First-principles data

MnRhNiGe (manganese rhodium nickel germanide) (space group F-43m) was studied in DFT-PBE, where its volume equals 13 Å³ per atom.
W2MoO9 (space group Cmmm) (-4.5% biaxial strain in the (001) plane) was studied in DFT-PBEsol, where its volume equals 14 Å³ per atom.
In the lab, unstrained TiS2 (P-3m1) shows a volume of 18.96 Å³/atom (diffraction). titanium(IV) sulfide (TiS₂) (space group P-3m1) (+3% (0001) biaxial strain) was studied in GFN1-xTB (tight binding) (remark: doubtful: it relaxed to a cell whose proportions differ from the given one's by over 8%), where its volume equals 18 Å³ per atom.
Within DFT (LDA), the Al-Nb-Co compound AlNbCo₆ (space group P4/mmm) is found to have a volume of 11 Å³ per atom.
Within DFT-PBE, GaBAs₂ (space group R3m) (P = 6 GPa) is found to have a volume of 18 Å³ per atom.
NaTiNBr (space group R3m) (-1.5% (0001) biaxial strain) was studied in AM05, where its volume equals 16 Å³ per atom.
Within PET-OMAD-S (machine-learned potential), Sr₂TiRuO₆ (strontium titanium ruthenium oxide) (space group P4/mmm) (+0.75% (001) biaxial strain) is found to have a volume of 12 Å³ per atom.
ordered NiAs₀.₅Sb₀.₅ (space group P-6m2) (P = 6 GPa) was studied in DFT-PBEsol, where its volume equals 15 Å³ per atom.
LiScNb₂O₆ (lithium scandium niobium oxide) (space group P4/mmm) was studied in DFT-PBE, where its volume equals 13 Å³ per atom.
GaAlN2 (space group P3m1) was studied in MACE-MPA-0+D3(BJ) (machine-learned potential), where its volume equals 11 Å³ per atom.
ordered W₀.₅Mo₀.₅S₂ (space group R3m) (uniaxial [11-20] strain of +3%) was studied in PBE+D3(BJ), where its volume equals 18 Å³ per atom.
Na₃F₂Cl (space group Immm) (chemically ordered, Imm2) was studied in DFT (r2SCAN), where its volume equals 16 Å³ per atom.
Within DFT-PBE, PdTeSe (space group C2/m) (uniaxial [010] strain of +0.75%) is found to have a volume of 23 Å³ per atom.
La2YScO6 (space group P3m1) was studied in DFT-PBEsol, where its volume equals 14 Å³ per atom.
Ba₂CdGeO₅ (space group Pmm2) was studied in MACE-MPA-0 (machine-learned potential), where its volume equals 18 Å³ per atom.
Within DFT-PBEsol, RbMnTe₂ (rubidium manganese telluride) (space group I-4m2) (+3% (001) biaxial strain) is found to have a volume of 33 Å³ per atom.